When diantimony trisulfide (Sb2S3) (P2_1/c, No. 14) is calculated with HISS, the calculated band-gap energy is 2.77 eV. Measurements on Sb2S3 (Pnma) find a band gap of 1.62 eV.
We ran r²SCANh on CsKPH (P3m1, No. 156) and found that its calculated band-gap energy is 1.73 eV.
We ran WC on the (1 0 0) face of Pd3Ag8 (C2/m, No. 12) (8.6 Å slab) and found that its calculated band-gap energy is 0.00 eV.
We ran HSEsol on the (0 1 0) face of monoclinic Cu2SiS3 (16.6 Å slab) and found that its calculated band-gap energy is 1.57 eV. As measured, bulk Cu2SiS3 (Cc) has a band gap of 2.56 eV (powder).
When the (0 0 1) face of K2TeBr4I2 (C2/m, No. 12) (19.3 Å slab) is calculated with HSE06, the calculated band-gap energy is 2.67 eV.
When SrGeF (C2/m, No. 12) is calculated with HSEsol, the calculated band-gap energy is 1.03 eV.
When a nanosheet of AsSBr (P2_1/m, No. 11) (3L) is calculated with TASK, the calculated band-gap energy is 1.98 eV. In experiments on bulk AsSBr (phase not stated), the optical gap is 2.67 eV (absorption edge).
We ran HSE03 on Sc5PtAu4 (P4/mmm, No. 123) and found that its calculated band-gap energy is 0.00 eV.